## Pb2FeTaO6 (space group Fm-3m), +3% uniaxial strain along [111], other dimensions held
r²SCAN results
remark: not the ground state
computed E$_{g}$: 1.3 eV

## rhombohedral AsBN$_{2}$ (space group R3m)
LDA results
lowest optical phonon frequency at Γ (imaginary shown as negative): 26.87 1/cm

## AlN (space group F-43m), +1.5% biaxial strain in the (111) plane
PET-MAD-S 1.6 (machine-learned potential) results
total energy per atom referenced to zero strain: 6.866 meV atom⁻¹
average of the two in-plane principal stresses (tension taken as positive): 6.915 GPa

## trigonal RbAgI$_{2}$ (space group P$\bar{3}$m1), at 2 GPa
GGA-PBEsol results
lowest optical phonon frequency at Γ (imaginary shown as negative): 60.64 1/cm

## trigonal Hf$_{6}$C$_{5}$N (space group P$\bar{3}$m1)
r²SCAN results
remark: doubtful
ΔE$_{f}$: -1.4 eV atom⁻¹

## YPtBi (space group F-43m), -4.5% biaxial strain in the (111) plane
LDA results
remark: without LO-TO splitting
highest-frequency Γ mode without LO–TO splitting: 191 1/cm

## cubic K$_{2}$SiF$_{6}$ (space group Fm$\bar{3}$m)
LDA results
effective mass of electrons: 0.54 m_0

## trigonal MgCdZn$_{2}$S$_{4}$ (space group P3m1), +1% biaxial strain in the (0001) plane, other dimensions held
MACE-MPA-0 (machine-learned potential) results
total energy per atom referenced to zero strain: 1.854 meV atom⁻¹
average of the two in-plane principal stresses (tension taken as positive): 1.296 GPa

## LiMgPdSn-type RuFeCoSi
r²SCAN results
remark: doubtful
density of states within about 0.2 eV of the Fermi energy: 0.224 states/eV per atom
spin polarization near the Fermi level: 67.14 %

## α′-Ag$_{3}$In (space group Pm$\bar{3}$m), at 20 GPa
GGA-PBE results
remark: doubtful
density of states within about 0.2 eV of the Fermi energy: 0.266 states/eV per atom

## tetragonal RhMoAl$_{2}$ (space group P4/mmm)
PET-OMat-S (machine-learned potential) results
remark: without LO-TO splitting
highest-frequency Γ mode without LO–TO splitting: 376 1/cm

## orthorhombic Cs$_{2}$Pb$_{2}$Br$_{3}$I$_{3}$ (space group Pmm2)
PET-MAD-S 1.6 (machine-learned potential) results
ΔE$_{f}$: -1.5 eV atom⁻¹

## orthorhombic TaNbAsP (space group Imm2), +2.4% biaxial strain in the (001) plane
rSCAN results
density of states within about 0.2 eV of the Fermi energy: 0.172 states/eV per atom

## hexagonal BN (space group P6$_{3}$/mmc), +2% biaxial strain in the (0001) plane, other dimensions held
GFN1-xTB (tight binding) results
remark: without LO-TO splitting
highest-frequency Γ mode without LO–TO splitting: 1140 1/cm
observed: unstrained BN (hexagonal, AA' stacking, P63/mmc): highest zone-centre phonon = 1366 cm⁻¹ (Raman spectroscopy)

## orthorhombic IrPt (space group Cmmm)
GGA-PBEsol results
density of states within about 0.2 eV of the Fermi energy: 1.197 states/eV per atom
mean Fermi speed: 5.593 10⁵ m/s

## AgBiPI (space group Pm), at 1.5 GPa
rSCAN results
density of states within about 0.2 eV of the Fermi energy: 0.244 states/eV per atom

## rhombohedral LaNd$_{3}$Zr$_{4}$O$_{14}$ (space group R$\bar{3}$m)
r²SCAN results
maximum site-projected spin moment: 2.677 Bohr magnetons

## tetragonal InAlPAs (space group P$\bar{4}$m2)
GGA-PBE results
ρ$_{calc}$: 4.135 g/cm³
mean nearest-neighbor separation: 2.496 Å
a: 4.123 Å
unit cell dimension c: 11.70 Å
average distance from the Al site to its 4 nearest neighbors: 2.460 Å

## orthorhombic HfTi$_{3}$N$_{4}$Cl$_{4}$ (space group Cmm2)
PET-OMat-S+D3(BJ) (machine-learned potential) results
ΔE$_{f}$: -1.8 eV atom⁻¹

## trigonal Ga$_{2}$AlBAs$_{4}$ (space group P3m1), -4.5% uniaxial strain along [1-100]
r2SCAN+D3(BJ) results
total energy per atom referenced to zero strain: 18.02 meV atom⁻¹
σ$_{uniaxial}$ (tensile > 0): -6.341 GPa

## cubic HfSe$_{2}$ (space group Pa$\bar{3}$), at 2 GPa
PET-OMAD-S (machine-learned potential) results
remark: doubtful: it includes the strain energy of another functional's geometry
H − H(1T): 280.9 meV atom⁻¹

## trigonal PtSeS (space group P3m1), +3% biaxial strain in the (0001) plane
r2SCAN+D3(BJ) results
strain component in the direction normal to (0001): -6.118 %

## monoclinic SnSiGe$_{2}$ (space group Pm), -0.75% biaxial strain in the (100) plane
GGA-PBE results
atomic volume: 25 A^3/atom

## PbZrO3 (space group P4mm), +2% biaxial strain in the (001) plane
PW91 results
directional harmonic mean hole mass ⟨1/m$_{h}$*⟩⁻¹: 0.634 m_0